First-principles data

MS2 run on half-Heusler TiNiSn [F-43m], at 5 GPa finished: volume = 16.4 A^3/atom [observed: TiNiSn (F-43m) at ambient pressure: volume 17.44 Å³/atom (diffraction)]
PBEsol run on wurtzite boron nitride, under +1.5% shear between [11-20] and [0001] finished: calculated direct band gap = 8.182 eV [observed: BN (hexagonal layered, P63/mmc): smallest direct gap 6.36 eV (film, 300 K, photocurrent excitation spectroscopy)]
PBEsol run on layered LiRhO2 [R-3m] finished: G_VRH = 50.90 GPa, Hill Young's modulus E_H = 135.1 GPa, C11 = 258.8 GPa, C12 = 121.6 GPa, C13 = 75.62 GPa
PBE run on TiSiO4 [Cmmm] finished: formation energy from the elements = -2.76 eV atom⁻¹
PBEsol run on gamma-zirconium monohydride [P4₂/mmc], under +0.75% shear between [001] and [100] finished: intrinsic resistivity at 300 K = 25.9 micro-ohm cm
PBEsol run on CoCuIn₂ [Fm-3m] finished: volume = 15.3 A^3/atom
PBEsol run on Ba₂AsCl [R-3m], lattice parameters set to Ba₂PCl values finished: mean nearest-neighbor separation = 3.203 angstrom, average As-site bond length (6 nearest neighbors) = 3.167 angstrom
LDA run on NbTiMo₂ [Fm-3m] finished: formation energy from the elements = -0.12 eV atom⁻¹